Calculated properties

## KNbS3 [R3m]
PBEsol results
lowest Γ-point phonon frequency excluding acoustic modes (imaginary reported as negative): 87.69 cm^-1
average electronic part of the relative permittivity: 12.64
directionally averaged long-wavelength refractive index: 3.556

## Cr2CN [R-3m], no spin
PBEsol results
average volume per atom: 8.1 Å3/atom

## TiMoRu2 [P4/mmm], +2% uniaxial strain along [001]
PBE results
mean transverse strain ε_trans: -0.702 %

## Mn3Al2Ge4O14 [P321]
PBE+U results
largest atomic spin magnetic moment: 4.670 μ_B

## Hf2ZrTiO8 [Cm], -1% biaxial strain in the (010) plane
PBE results
harmonic average of the effective mass of holes over crystal directions: 2.796 m_0

## CPb3 [P-4m2]
LDA results
remark: doubtful: it includes the strain energy of another functional's geometry
formation energy: 0.92 eV atom⁻¹

## rock-salt ScN [Fm-3m], -3% biaxial strain in the (001) plane, other dimensions held
PET-OMat-S (machine-learned potential) results
E_strain: 34.54 meV/atom
average in-plane stress (σxx + σyy)/2 (tensile > 0): -17.40 GPa

## PbCdTe2 [Cm]
r²SCAN+rVV10 results
density: 6.963 g/cm^3
mean nearest-neighbor separation: 2.874 angstrom
lattice constant a: 12.99 angstrom
lattice parameter b: 4.492 angstrom
cell parameter along the c axis: 4.697 angstrom
conventional unit-cell parameter β: 90.47 degrees

## InScZnO4 [R3m], +2% biaxial strain in the (0001) plane
LDA results
effective mass of electrons: 0.26 m_0

## Sr2ZrNbO6 [P4/mmm], at 16 GPa
revPBE results
average volume per atom: 13.0 Å3/atom

## beta-molybdenum digermanide, +0.5% biaxial strain in the (001) plane
PBEsol results
remark: without LO-TO splitting
highest-frequency Γ mode without LO–TO splitting: 267 cm^-1

## Hf2NbTiO8 [P-42m], +1.6% uniaxial strain along [001]
PBE results
largest atomic spin magnetic moment: 0.740 μ_B
E_strain: 3.023 meV/atom
uniaxial tensile stress (negative in compression): 5.937 GPa

## CsW2S6 [Fd-3m]
PBEsol results
average DOS within approximately ±0.4 eV of the Fermi level: 0.478 states/eV per atom

## LuSi2NbO8 [I-4m2]
PBE results
lattice constant a: 6.691 angstrom
cell parameter along the c axis: 5.978 angstrom
density: 5.609 g/cm^3
mean nearest-neighbor separation: 1.728 angstrom

## aluminum orthotantalate [C2/m], -1% biaxial strain in the (001) plane
PBEsol results
E_strain: 3.269 meV/atom
average in-plane stress (σxx + σyy)/2 (tensile > 0): -4.160 GPa

## δ-WN [P-6m2]
PET-OMAD-S (machine-learned potential) results
average volume per atom: 10.1 Å3/atom
observed: volume = 10.23 Å³/atom (diffraction)